Relaxed structures from a DFT study of interstitial Mg in SnO (P4/nmm)

They can include metastable forms and reference structures, such as a clean host or a free molecule. Learned potentials proposed many of the starting structures, and made any amorphous part.

A periodic cell (MgO24Sn24, charge +2), relaxed in DD-RSH-CAM:
49
Lattice="7.5891 -3.7946 4.7668 3.7946 7.5891 -4.7668 -3.7946 7.5891 4.7668" pbc="T T T"
Sn 6.669 6.676 -1.153
Sn 2.814 10.391 -1.141
Sn 2.894 6.535 -1.005
O 2.878 1.064 -0.063
O 1.055 2.858 -0.078
O 10.416 4.746 0.013
O 6.682 4.808 -0.024
O 0.9 6.64 0
O 4.837 6.711 0.021
O 2.837 8.504 0.039
O 0.943 10.42 0.006
O 2.817 12.295 -0.009
O 4.883 2.906 0.375
O 2.915 4.891 0.38
Mg 2.959 2.965 0.781
Sn 0.842 0.844 1.137
Sn 8.529 4.739 1.128
Sn 0.945 8.547 1.091
Sn 4.748 8.572 1.136
Sn 0.934 12.307 1.141
Sn 4.883 0.818 1.17
Sn 0.809 4.89 1.169
Sn 4.965 4.947 1.263
Sn -1.426 9.956 3
Sn 6.663 2.848 3.565
Sn 2.823 6.644 3.596
Sn 6.686 6.677 3.575
Sn 6.609 10.43 3.614
Sn 6.577 -0.928 3.662
Sn 2.826 2.835 3.697
Sn -0.954 6.571 3.665
Sn 2.716 10.466 3.731
O 6.606 0.955 4.734
O 0.953 2.839 4.721
O 4.743 2.887 4.723
O 6.636 4.744 4.656
O 4.751 6.629 4.656
O 6.648 8.562 4.734
O 4.712 10.417 4.748
O 4.74 -0.922 4.783
O 2.88 1.013 4.75
O 2.858 4.72 4.758
O 0.924 6.581 4.768
O -2.841 6.655 4.773
O 2.837 8.468 4.768
Sn 4.751 4.744 5.667
Sn 4.763 8.546 5.828
Sn 4.741 0.958 5.898
Sn 0.902 4.714 5.895
